First-principles data

Measurements on NiAl3 (Pnma) find a formation enthalpy of -150.62 kJ/mol (298 K). r2SCAN gives D011 nickel trialuminide a formation energy of -0.41 eV/atom.
r²SCANh gives Zn12TiSi5O24 (space group P1) a formation energy of -2.31 eV/atom.
r2SCAN predicts that orthorhombic MnZn5 (space group Cmmm) has a formation energy of -0.06 eV/atom.
HSE06 gives orthorhombic Pr2ScNbO7 (space group Imma) a formation energy of -3.37 eV/atom.
In the lab, SiS2 (Ibam) shows a formation enthalpy of -250 kJ/mol (298 K, thermochemical tables). r²SCAN+rVV10 predicts that orthorhombic silicon disulfide (space group Ibam) has a formation energy of -0.75 eV/atom.
r2SCAN gives hexagonal ThPt4Ga6 (space group P-6m2) a formation energy of -0.81 eV/atom.
r2SCAN predicts that tetragonal ZrAgZn (space group P4/nmm) has a formation energy of -0.12 eV/atom.
r2SCAN gives monoclinic CsBiO2 (space group C2/c) a formation energy of -1.45 eV/atom.
r²SCAN+rVV10 predicts that Cu8Si (space group Cmcm) has a formation energy of -0.04 eV/atom.
r²SCAN+rVV10 predicts that tetragonal AgAlGeSe4 (space group I-4) has a formation energy of -0.54 eV/atom.
r2SCAN predicts that orthorhombic Ru63Zn (space group Fmm2) has a formation energy of 0.01 eV/atom.
r2SCAN predicts that La7TmNb24O72 (space group Cm) (no spin) has a formation energy of -3.11 eV/atom.
In experiments on V2O3 (hexagonal, R-3c), the formation enthalpy is -1218.8 kJ/mol, or -2.5264 eV/atom (298 K). HSE06 gives V2O3 (space group Ia-3) a formation energy of -2.78 eV/atom.
r2SCAN predicts that trigonal SrCa2O3 (space group P-3m1) has a formation energy of -3.11 eV/atom.
r2SCAN predicts that tetragonal Ce2Ni2Rh4B (space group I4/mmm) has a formation energy of -0.71 eV/atom.
HSE06+D3 predicts that monoclinic Li2Pb2S3 (space group C2/m) has a formation energy of -0.97 eV/atom.
r2SCAN gives triclinic CaZnSi3O8 (space group P-1) a formation energy of -2.91 eV/atom.
r2SCAN gives orthorhombic Nb2RuIr3 (space group Cmmm) a formation energy of -0.59 eV/atom.
r2SCAN predicts that monoclinic Ag3PbP7 (space group P21/m) has a formation energy of -0.06 eV/atom.
r2SCAN gives cubic Ti6IrZn (space group Pm-3) a formation energy of -0.36 eV/atom.
r2SCAN gives tetragonal holmium orthovanadate (space group I41/a) a formation energy of -3.30 eV/atom.
r²SCAN+rVV10 predicts that CaSnF6 (space group R-3) has a formation energy of -3.36 eV/atom.
r²SCAN+U gives orthorhombic IrVO5 (space group Pnma) a formation energy of -1.52 eV/atom.
r2SCAN predicts that rhombohedral Ti4V7ReO28 (space group R3) has a formation energy of -2.65 eV/atom.